Calculated properties

r2SCAN+D3(BJ)-ATM predicts that Ca3PF3 [P21/m, monoclinic] (remark: without LO-TO splitting) has a top zone-centre optical mode of 494 cm⁻¹. PBEsol predicts that CaPdBi2O6 [R3] (remark: doubtful: two programs disagree under PBEsol) has an orientationally averaged effective hole mass (harmonic average) of 1.565 m_e. HSE06 gives PdPtAu2Cu2In2 [C222, orthorhombic] a DOS within ~0.4 eV of E_F of 0.282 states/eV per atom. PBEsol+DMFT predicts that VFeCoSi [F-43m, cubic] has a long-time d-shell moment in the paramagnet (maximum over sites) of 0.694 μB, a maximum instantaneous local moment of a d shell of 1.792 μB and a ratio of the quasiparticle effective mass to the band mass of 2.150. PET-MAD-S 1.6 (machine-learned potential) gives NaPbSeI [R3m, rhombohedral] (remark: without LO-TO splitting) a top zone-centre optical mode of 151 cm⁻¹. AFQMC gives aluminum nitride (AlN) [Fm-3m, cubic] an atomic volume of 8.3 Å3/atom. Measurements on AlN (P63mc) find a volume of 10.43 Å³/atom (diffraction). HSE06 predicts that YTi2 [R-3m, rhombohedral] has an atomic volume of 21.6 Å3/atom. LAK gives Heusler FeCo2Ge [Fm-3m, cubic] (+0.8% uniaxial strain along [111]) a magnetic moment per atom of 1.50 μ_B/atom. Measurements on unstrained FeCo2Ge (full-Heusler, Fm-3m) find a saturation moment per atom of 1.385 μB. PBEsol predicts that double perovskite LiLa2NbO6 has an atomic volume of 12.7 Å3/atom. r²SCAN predicts that CuGaSeTe [I212121] (+0.8% biaxial strain in the (100) plane) has an a-axis lattice constant of 5.767 angstrom, a lattice constant b of 5.891 angstrom, a c of 11.63 angstrom, a mass density of 5.711 g/cm^3, a nearest-neighbor distance averaged over all atoms of 2.481 angstrom and a minimum first-shell distance around Ga of 2.476 angstrom. HISS predicts that Ga5P4Sb [R3m] has a calculated minimum direct band gap of 0.876 eV. PBEsol predicts that tungsten triselenide (WSe3) [Im-3, cubic] (-2% biaxial strain in the (001) plane) (remark: without LO-TO splitting) has a top zone-centre optical mode of 289 cm⁻¹. LDA predicts that Ba3Hf2O7 [I4/mmm, tetragonal] has a calculated VBM–CBM gap of 3.43 eV. r²SCAN predicts that RuCo2Ga3 [P4/mmm] has a lowest optical-branch frequency at the BZ center (negative for an imaginary mode) of 109.3 cm⁻¹. r²SCAN predicts that SrRu2O6 [P-31m, trigonal] (-0.8% biaxial strain in the (10-10) plane) (remark: without LO-TO splitting) has a top zone-centre optical mode of 672 cm⁻¹. Experimentally, unstrained SrRu2O6 (layered hexagonal, Ru honeycomb, P-31m) has a highest zone-centre phonon of 632.5 cm⁻¹ (powder, 300 K, polarized Raman). PBEsol predicts that SiC [P3m1] (-1.5% uniaxial strain along [11-20]) has a lowest optical-branch frequency at the BZ center (negative for an imaginary mode) of 161.3 cm⁻¹.